DFT results

Task: estimate the PBEsol result for orthorhombic WSnO₄ (+2.4% biaxial strain in the (010) plane, other dimensions held).
Answer: strain energy Es 7.769 meV per atom and ⟨σ∥⟩ (tension positive) 3.928 GPa

Q: What does PBEsol give for MgGa₂GeN₄ (space group Pmm2, orthorhombic) (remark: without LO-TO splitting)?
A: The ω_max(Γ) is 755 cm-1.

Task: estimate the LDA result for PbSrTi₂O₆ (space group Fm3̄m, cubic) (on the lattice of BaSrTi2O6).
Answer: average distance from each atom to its closest neighbor 2.116 Å and Pb-site bond length averaged over the 12 nearest neighbours 2.764 Å

Q: What does MACE-MPA-0 (machine-learned potential) give for MnFePtNi (space group Pmm2, orthorhombic) (-1.5% biaxial strain in the (001) plane)?
A: The atomic volume is 13 Å^3/atom.

Task: estimate the MACE-MPA-0 (machine-learned potential) result for PbSi₂C₃ (space group P3m1, trigonal).
Answer: atomic volume 13 Å^3/atom

Task: estimate the MACE-MPA-0 (machine-learned potential) result for K₃Br₂I (space group I4/mmm, tetragonal).
Answer: elastic modulus C44 4.18 GPa

Q: What does PBEsol give for CaSc₂ZrO₆ (space group I4̄2m, tetragonal)?
A: The mass density is 4.378 g/cc, the average distance from each atom to its closest neighbor is 2.111 Å, the lattice constant a is 5.470 Å, the c lattice constant is 8.042 Å and the Ca-site bond length averaged over the 20 nearest neighbours is 3.057 Å.

Task: estimate the AM05 result for AuSi₂Sb₂ (space group C2/c, monoclinic) (remark: doubtful: it includes the strain energy of another functional's geometry).
Answer: formation energy 0.1 eV per atom

Task: estimate the PBE result for BaAg₂Se₂ (space group I4/mmm, tetragonal).
Answer: atomic volume 25 Å^3/atom

Task: estimate the PBE result for MgCO3 (space group Pnma).
Answer: formation energy -2.0 eV per atom
In the lab, MgCO3 (magnesite, R-3c) shows a formation enthalpy of -1095.8 kJ/mol (298.15 K).

Task: estimate the PW91 result for Co₇Ge₄ (space group P6̄m2, hexagonal) (+1.5% biaxial strain in the (0001) plane).
Answer: total magnetic moment per atom 0.3 μ_B/atom

Task: estimate the PBE result for VMn₂Si₂P₁₀ (space group C2/c, monoclinic).
Answer: lattice constant a 15.97 Å, lattice parameter b 5.808 Å, c lattice constant 10.51 Å and β angle of the conventional unit cell 114.8 degrees

Task: estimate the PBE result for CaCd₂As₂ (space group P3̄m1, trigonal) (-1% biaxial strain in the (0001) plane) (remark: doubtful: the gap is so narrow that the bands may be inverted).
Answer: conduction-band effective mass 0.03 mₑ

Q: What does PBEsol give for GeSi₉ (space group Cm, monoclinic)?
A: The formation energy is 0.0 eV per atom.

Task: estimate the r2SCAN result for cesium hexaiodoplatinate(IV) (space group Fm3̄m, cubic) (+2.4% biaxial strain in the (001) plane).
Answer: atomic volume 44 Å^3/atom
Measurements on unstrained Cs2PtI6 (Fm-3m) find a volume of 40.73 Å³/atom (diffraction).

Q: What does PBEsol give for Ga₂AlNAs₂ (space group P3m1, trigonal) (remark: without LO-TO splitting)?
A: The ω_max(Γ) is 551 cm-1.